Calculated properties

formula & symmetry & system & experiment & functional & remark & result \\
\hline
mercury sulfide HgS & Pmmn & - & - & DFT-PBEsol & - & lowest zone-center optical phonon frequency (negative if imaginary) 18.03 cm-1 \\
TiPdSn & P63/mmc & - & - & SCAN+rVV10 & - & electronic density of states near the Fermi level (within about 0.2 eV) 0.805 states/eV per atom \\
potassium aluminum thallium telluride K2AlTlTe4 & I-42m & - & - & DFT-r2SCAN & - & mean atomic volume 34.4 Å³/atom \\
molybdenum palladium selenide MoPdSe4 & P2_1/c & - & - & DFT-PBEsol & - & vt (polycrystal) 2.717 km/s; θD from the mean sound velocity 338.5 K \\
calcium magnesium copper arsenide Ca3Mg2Cu2As4 & P-3m1 & lattice parameters set to Sr3Mg2Cu2As4 values & - & DFT-PBEsol & without LO-TO splitting & highest phonon wavenumber at q = 0 (without LO–TO splitting) 277 cm-1 \\
ordered AlP0.5Sb0.5 & Pmc2_1 & - & - & DFT-HSE06 & - & mean atomic volume 24.6 Å³/atom \\
La2OS2 & Ibam & - & - & DFT-r2SCAN & - & formation enthalpy -2.99 eV atom⁻¹ \\
hafnium platinum selenide HfPt2Se6 & P-3m1 & under 8 GPa & - & rVV10 & - & lowest zone-center optical phonon frequency (negative if imaginary) 40.28 cm-1 \\
Mg3Hf3Cu3ZnIn2 & Imm2 & - & - & PET-MAD-S 1.6 (machine-learned potential) & - & formation enthalpy -0.11 eV atom⁻¹ \\
zinc aluminum selenide ZnAl2Se4 & P-42m & uniaxial [110] strain of +0.75% & unstrained ZnAl2Se4 (I-4): volume 23.58 Å³/atom (diffraction) & PBEsol+U & - & mean atomic volume 23.5 Å³/atom \\
ordered Zn0.25Hg0.75Se0.25Te0.75 & R3m & - & - & PET-OMat-S (machine-learned potential) & without LO-TO splitting & highest phonon wavenumber at q = 0 (without LO–TO splitting) 170 cm-1 \\
Mg2CdZnTe4 & Cm & +1.5% uniaxial strain along [010], other dimensions held & - & SCAN & - & computed bandgap 1.76 eV \\